Calculated properties

crystal & symmetry & theory & heat of formation [eV per atom] & measured \\
\hline
La4Ni3Sn8 & Pmm2 & r²SCAN+rVV10 & -0.7 & - \\
V₃MoO₂₀As₄ & P2, monoclinic & r²SCAN+rVV10 & -1.9 & - \\
Pt₃Ta & Pmmn, orthorhombic & r2SCAN meta-GGA & -0.8 & - \\
Co₅Ti & Cmmm, orthorhombic & r2SCAN meta-GGA & -0.1 & - \\
In₈AgLa₂ & P4/mmm, tetragonal & r2SCAN meta-GGA & -0.4 & - \\
Sc₈N₅ & R3̄m, rhombohedral & r²SCAN+rVV10 & -1.7 & - \\
Cd₇P₁₀ & Fdd2, orthorhombic & r²SCAN+rVV10 & -0.2 & - \\
Hf2Fe3Co & P63/mmc & r2SCAN meta-GGA & -0.3 & - \\
ZnInGaSe4 & I-4 & r²SCAN+rVV10 & -0.7 & - \\
NbMg₂N₃ & P2₁/c, monoclinic & r2SCAN meta-GGA & -1.2 & - \\
BiGa₁₁Nb₁₈ & C2, monoclinic & r2SCAN meta-GGA & -0.4 & - \\
Co₇PbB₁₆O₃₂ & C2, monoclinic & r²SCAN+U & -2.2 & - \\
Nb₃AgO₈ & P2₁/c, monoclinic & r2SCAN meta-GGA & -2.6 & - \\
Ti₂ZrCaO₇ & P1̄, triclinic & r2SCAN meta-GGA & -3.5 & Ti2ZrCaO7 (zirconolite, C2/c): formation enthalpy -3713.8 kJ/mol (298.15 K, oxide melt solution calorimetry) \\
Ba₂ZnP₂O₈ & C2/m, monoclinic & r2SCAN meta-GGA & -2.8 & - \\
TlB15As8P8 & C2 & r²SCANh & -0.1 & - \\
InRhDy & P6̄2m, hexagonal & r²SCAN+rVV10 & -0.9 & - \\
Ti₄FeMgO₁₀ & Amm2, orthorhombic & r²SCAN+U & -3.1 & - \\
Mo₃Al₂O₁₂ & Pbcn, orthorhombic & r2SCAN meta-GGA & -2.5 & - \\
Ga₂Sm & P6/mmm, hexagonal & GGA-PBEsol & -0.7 & formation enthalpy -221.1 kJ/mol, or -0.7638 eV/atom (high-temperature direct synthesis calorimetry) \\
Bi3GaO6 & Cmc21 & r2SCAN meta-GGA & -1.4 & - \\
InMgCuTe₃ & Cm, monoclinic & r2SCAN meta-GGA & -0.6 & - \\
Ga3AsTe2Se & Cm & r²SCAN+rVV10 & -0.5 & - \\
CsPt & P63/mmc & r2SCAN meta-GGA & -0.1 & - \\